Simulation summary

| Crystal | Space group | Case | observed | Theory | Remark | Result |
|---|---|---|---|---|---|---|
| AlZn2CaSi | I-4m2, tetragonal | neutral Ca monovacancy, 25-atom cell | - | HSE06 | - | DOS within ~0.4 eV of EF 0.224 states/eV per atom |
| Sn2SeSO10 | C2 | - | - | PBEsol | - | static k value 9.1 |
| HfTiNi2Si8 | P1 | neutral Si vacancy (site 7 of 8), 36-atom cell, from the pure elements | - | MACE-MPA-0 (machine-learned potential) | - | ΔEf 1.22 eV |
| AgCu4 | P4/mmm | (110) surface, 7.6 Å film | - | r2SCAN+SOC | - | electron work function 4.49 eV |
| Ag2GeS3 | Cc | - | Ag2GeS3 (Cmc21): smallest direct gap 2.13 eV (powder, UV-vis diffuse reflectance) | HSEsol | - | calculated minimum direct band gap 1.446 eV; mh* (harmonic average over directions) 0.521 m_0 |
| InAu2SbBi2 | R3m | (11-20) surface, 4.7 Å film | - | PBEsol | - | mean nearest-neighbor separation 2.780 Å; film thickness measured between the outermost atomic centers 3.088 Å; separation of the closest pair of atoms 2.692 Å |
| TaV2Si6 | C222 | - | - | LDA | - | calculated band gap 0.00 eV |
| In4Au6Pd5Cu | Fmmm, orthorhombic | - | - | PET-OMAD-S (machine-learned potential) | - | ΔEf -0.32 eV atom⁻¹ |
| Mg2Cd3ZnS6 | P3m1 | Cu substituting for Cd (site 1 of 3), 1 in 12 | - | LDA | doubtful: the moment doesn't fit the electron count, so bands are partly filled on this k-mesh | total spin magnetic moment of the cell 0.539 Bohr magnetons; largest atomic spin magnetic moment 0.194 Bohr magnetons |
| MnCa2Br6 | - | neutral Ca monovacancy in a sheet, 27-atom cell, from the pure elements | - | MACE-MPA-0 (machine-learned potential) | - | ΔEf 5.74 eV |
| Ir7Cu | Fm-3m | Au substituting for Cu, 1 in 4 | - | PBEsol | - | DOS within ~0.4 eV of EF 1.178 states/eV per atom |
| ZnInScSe3 | P21/m, monoclinic | (100) surface plane, 14.6 Å film | - | N12 | - | VBM depth below vacuum 4.69 eV |
| HfSc2Mg | P4/mmm, tetragonal | - | - | WC | doubtful: it includes the strain energy of another functional's geometry | ΔEf -0.03 eV atom⁻¹ |
| ZnFe5 | Cmmm, orthorhombic | (010) surface plane, 11.8 Å film | - | r2SCAN | - | net magnetic moment μ 2.18 μ_B/atom |
| K2H4CdCr2O10 | P-1, triclinic | - | - | PBEsol | - | calculated width of the largest electronic gap close to EF 2.678 eV; calculated energy separation between the highest filled and lowest empty states 2.678 eV |
| ordered Mg0.2Zn0.8Se0.8Te0.2 | Imm2, orthorhombic | - | - | SevenNet-0 (machine-learned potential) | - | volume per atom 25.4 Å3/atom |
| HgPo | P3121, trigonal | - | - | PBEsol+D3 | doubtful: it relaxed to a cell whose proportions differ from the given one's by over 8% | calculated energy separation between the highest filled and lowest empty states 0.000 eV |
| Sc2Pt9Zn | P4/mmm | neutral Pt vacancy (site 2 of 4), 24-atom cell | - | r2SCAN | - | DOS within ~0.4 eV of EF 0.630 states/eV per atom |
| Ti2Zr2C3N | R-3m, rhombohedral | (11-20) surface plane, 6.3 Å film | - | r2SCAN | - | DOS within ~0.2 eV of EF 0.427 states/eV per atom |
| SnYMg2N | P4/mmm, tetragonal | neutral N monovacancy, 30-atom cell | - | r2SCAN+D3(BJ)+SOC | - | DOS within ~0.4 eV of EF 0.180 states/eV per atom |
| Pd2Al | Pnma | (001) surface, 3.9 Å film | - | r2SCAN | - | surface energy per unit area 1.80 J m⁻² |
| Hg2Zn6S5Se3 | R3m | As substituting for Se (site 1 of 3), 1 in 9 | - | r2SCAN+D3(BJ) | - | calculated width of the largest electronic gap close to EF 0.254 eV; calculated energy separation between the highest filled and lowest empty states 0.000 eV |
| Al2PdFe2B2 | Cmmm, orthorhombic | - | - | HSE06 | - | DOS within ~0.4 eV of EF 0.203 states/eV per atom; electron spin polarization in an energy window around EF -10.88 %; largest atomic spin magnetic moment 2.022 Bohr magnetons |
| Tl2SrO2 | R-3m, rhombohedral | - | - | HSE06+D3 | - | cell parameter a 3.602 Å; lattice parameter c 27.78 Å; crystallographic density Dx 8.431 g/cm³; mean nearest-neighbor separation 2.546 Å; avg. interlayer spacing 9.261 Å |